Crystal, Symmetry, Case, Functional, Remark, Result, lab value
Sn3Pb3C4Ge2, Pmm2, "ε_[100] = -3%, uniaxial", WC, -, calculated band gap 0.00 eV, -
4H-metallic silver, P63/mmc, "ε_[11-20] = +1%, uniaxial", HSE06, -, calculated band gap 0.00 eV, "unstrained Ag (phase not stated): band gap 0 eV (a metal, no gap)"
YPdAu4, F-43m, -, rSCAN, -, density of states within about 0.2 eV of the Fermi level 0.537 states/eV per atom, -
UBi2O6, P-3m1, +1% (0001) biaxial strain, HSE06, -, calculated band gap 2.71 eV, -
VNbCo6, P-6m2, -, HSE06, doubtful: it includes the strain energy of another functional's geometry, formation energy 0.40 eV/atom, -
Nb2VSnSe8, P3m1, -, rev-vdW-DF2, -, density of states within about 0.4 eV of the Fermi level 0.551 states/eV per atom; spin polarisation near the Fermi level 25.76 %; largest spin moment on one atom 1.215 μB, -
YScZr6Cu4, I4mm, -, HSEsol, -, calculated band gap 0.00 eV, -
CuCrTe2, R-3m, at 6 GPa, HSE06, doubtful: it relaxed to a cell whose proportions differ from the given one's by over 8%, magnetic moment 0.75 μB/atom, -
H8Co3P2O12, P21/c, -, PBEsol, -, volume 8.5 Å³/atom, -
FeCoPd2, Pmmm, -, EAM (force field), without LO-TO splitting, highest zone-center phonon 252 cm-1, -
VAl4, I4/m, -, PBEsol, -, density 3.538 g/cm³; mean distance to the nearest neighbour 2.652 Å; lattice constant a 6.372 Å; lattice constant c 3.672 Å; mean distance from the V site to its 12 nearest neighbours 2.745 Å, -
AgIn3Sb2Te2, P-4m2, -, vdW-DF-C09, -, elastic constant C44 22.45 GPa; Poisson's ratio (Hill average) 0.335; longitudinal speed of sound in a polycrystal 3.383 km/s; transverse speed of sound in a polycrystal 1.687 km/s; elastic Debye temperature 172.8 K, -
CeRu2As2, I4/mmm, +1% (001) biaxial strain, PET-OMat-S (machine-learned potential), -, volume 18.5 Å³/atom, -
carbon dioxide (CO2), P42/mnm, -, r²SCAN+D3(BJ), -, electron effective mass 0.71 m_e, -
Mg2Cd6S5Se3, P3m1, -, optB88-vdW, -, electron effective mass 0.13 m_e, -
C40 WAl2, -, P = 2 GPa, PBEsol, -, volume 15.0 Å³/atom, -
MgAlBr6, Fm-3m, -, LDA, -, volume 31.9 Å³/atom, -
BaSbAs2, C2/m, sheared by +6.75% between the [010] and [100] axes, r2SCAN, -, density of states within about 0.2 eV of the Fermi level 0.052 states/eV per atom; energy relative to the unstrained cell 11.33 meV/atom; shear stress 1.754 GPa, -
scandium monotelluride (ScTe), P63/mmc, +1.5% (10-10) biaxial strain, HISS, -, "energy relative to the unstrained cell 4.080 meV/atom; mean in-plane stress, positive in tension 1.720 GPa", -
Zr3Hf2S7Se3, P3m1, -, revPBE0, -, calculated smallest direct gap 2.143 eV, -
β-lithium orthophosphate, Pmn21, -, PET-OMat-S (machine-learned potential), -, volume 9.9 Å³/atom, volume 9.72 Å³/atom (diffraction)
Au3AgSn4, R3, -, PBEsol, -, formation energy -0.13 eV/atom, -
TaCo, Pm-3m, "-3% biaxial strain in (001), no Poisson relaxation", HSE06, not the ground state; doubtful, "energy relative to the unstrained cell 42.40 meV/atom; mean in-plane stress, positive in tension -16.55 GPa", -
Ti2MoNi, Fm-3m, -, r2SCAN, -, formation energy -0.28 eV/atom, -